[optB86b-vdW] rhombohedral CoPtO2 [R-3m, #166]: mean Fermi velocity = 5.271 10⁵ m/s
[r2SCAN meta-GGA] BaAuSn3 [I4mm]: lowest optical phonon at the zone centre (negative if imaginary) = 49.70 cm⁻¹
[PBEsol on HSE06 bands + spin-orbit coupling] CuPt-ordered InGaP2 [R3m], +1% biaxial strain in the (10-10) plane: electron mobility at 300 K (mean over directions) = 2339 cm²/(V s), electron mobility at 300 K (in the strained plane, on average) = 2228 cm²/(V s), electron mobility at 300 K (normal to the strained plane) = 2562 cm²/(V s), hole mobility at 300 K (mean over directions) = 249.9 cm²/(V s), hole mobility at 300 K (in the strained plane, on average) = 124.5 cm²/(V s), hole mobility at 300 K (normal to the strained plane) = 500.8 cm²/(V s) [experiment: Ga0.5In0.5P (alloy, F-43m): electron mobility 3000 cm²/(V s) (2e+15 carriers per cm³, 300 K, undoped, n-type), hole mobility 40 cm²/(V s) (1e+18 carriers per cm³, 300 K, p-type, Zn-doped)]
[r²SCAN+D3(BJ)] orthorhombic LiNa2BrI2 [Cmcm, #63] (remark: doubtful: it includes the strain energy of another functional's geometry): formation energy = -1.72 eV/atom
[r2SCAN meta-GGA] tetragonal AuPt2Mg3 [P4/mmm, #123], (110) biaxial strain, ε = +1.5%: lowest optical phonon at the zone centre (negative if imaginary) = 54.11 cm⁻¹
[r2SCAN meta-GGA] rhombohedral SnCs2TeO6 [R3, #146] (remark: without LO-TO splitting): highest zone-center phonon = 668 cm-1
[SOGGA] rhombohedral Pb3CdS3Se [R3m, #160]: volume = 31.4 Å³/atom
[HSE06 hybrid DFT] cubic SnCd6O8 [Fm-3m, #225]: calculated smallest direct gap = 1.443 eV
[r2SCAN meta-GGA] monoclinic Al4SrO7 [C2/c, #15], (001) biaxial strain, ε = -1%: energy relative to the unstrained cell = 1.815 meV/atom, mean in-plane stress, positive in tension = -2.288 GPa
[HSE06 hybrid DFT] Cd4ZnTe5 [Imm2]: calculated smallest direct gap = 1.608 eV [experiment: Cd4ZnTe5 (alloy, F-43m): band gap 1.57 eV (300 K, optical transmission cut-on)]
[AM05] Hf4ZrRh [P4/mmm] (remark: doubtful: it includes the strain energy of another functional's geometry): formation energy = -0.27 eV/atom
[GAM] Ca2LaNbO6 [R3], +2% biaxial strain in the (0001) plane: mean electronic relative permittivity = 4.467, long-wavelength refractive index (mean over directions) = 2.114, birefringence (extraordinary less ordinary index) = -0.074
[DFT (PBEsol)] InAl3N3P [Pm], -2.25% biaxial strain in the (001) plane, other dimensions held: energy relative to the unstrained cell = 15.98 meV/atom, mean in-plane stress, positive in tension = -8.470 GPa
[Stillinger-Weber (force field)] rhombohedral Hg4CdSeTe4 [R3m, #160], (11-20) biaxial strain, ε = +3%: volume = 33.6 Å³/atom
[DFT (PBEsol)] cubic Si5Ge3 [P-43m, #215] (remark: doubtful: two programs disagree under PBEsol): energy of mixing from Ge and Si in the Fd-3m structure = 13.12 meV/atom
[MACE-MPA-0 (machine-learned potential)] SrPdPt2O6 [Cmmm]: lowest optical phonon at the zone centre (negative if imaginary) = 99.70 cm⁻¹
[r2SCAN meta-GGA] orthorhombic AlGaIn2As4 [Amm2, #38]: formation energy = -0.45 eV/atom
[r2SCAN meta-GGA] La3In2Ga [P-3m1], +0.75% uniaxial strain along [11-20]: volume = 29.7 Å³/atom
[DFT (PBEsol)] tetragonal AlIn2 [P4/mmm, #123]: lowest optical phonon at the zone centre (negative if imaginary) = 35.93 cm⁻¹
[r²SCAN+D3(BJ)] 1T-HfSe2, shear strain of +1.5% between the [1-100] and [0001] directions: lowest optical phonon at the zone centre (negative if imaginary) = 104.1 cm⁻¹
[MACE-MPA-0 (machine-learned potential)] monoclinic Ru2VNb3 [Pm, #6]: volume = 15.9 Å³/atom
[optB88-vdW] monoclinic Rb4HIBr2 [P2/m, #10]: lowest optical phonon at the zone centre (negative if imaginary) = 22.70 cm⁻¹
[HSE06 hybrid DFT] tetragonal Ga4NAs2Sb [I-42m, #121], 1 GPa (remark: without LO-TO splitting): highest zone-center phonon = 546 cm-1
[PET-OMAD-S (machine-learned potential)] Zn4SO3 [P-43m]: energy of mixing from ZnS and ZnO in the F-43m structure = 70.35 meV/atom